First-principles data

When Pb₃SrS₄ [No. 65] is calculated with r²SCAN+rVV10, the conduction-band effective mass is 0.20 m_0.
We ran r²SCAN+rVV10 on AgKTe [No. 194] and found that its Bader volume averaged over K sites is 21.2 Å^3, its Bader volume averaged over Ag sites is 27.4 Å^3 and its Bader volume averaged over Te sites is 43.5 Å^3.
When MoSr₃LiO₆ [No. 15] is calculated with r²SCAN+U, the ⟨μ_spin(Mo)⟩ including induced moments is 1 μ_B.
We ran r2SCAN on In₆AgCa [No. 65] and found that its EFG tensor eigenvalue Vzz for Ca is -0.64 ×10²¹ V/m², its Ca-site field-gradient asymmetry parameter is 0.84, its abs(CQ) for Ca is 0.630 MHz, its highest ν_NQR(Ca) is 0.125 MHz, its EFG tensor eigenvalue Vzz for Ag is 5.98 ×10²¹ V/m² and its Ag-site field-gradient asymmetry parameter is 0.29.
When Sc₂CSb [No. 194] is calculated with r2SCAN, the density of states at the Fermi energy is 0.27 per eV per atom.
We ran r2SCAN on U₂PaNa₃S₆ [No. 12] and found that its first-neighbor distance r(Pa–S) is 2.77 Å, its first-neighbor distance r(U–S) is 2.81 Å and its first-neighbor distance r(Na–S) is 2.89 Å.
We ran r²SCAN+rVV10 on C2H8N8O6 [P-1] and found that its atomic volume is 9 Å³ per atom. Experimentally, it has a volume of 8.94 Å³/atom (153 K, diffraction).
We ran r2SCAN on ScPd5Sn [P4/mmm] and found that its scandium 3d occupation number per atom is 1.7, its Sc 3d-band center vs. EF (occupied states) is -2.57 eV, its palladium 4d occupation number per atom is 9.4, its Pd 4d-band center vs. EF (occupied states) is -2.85 eV, its tin 5s occupation number per atom is 1.4 and its Sn 5s-band center vs. EF (occupied states) is -7.89 eV.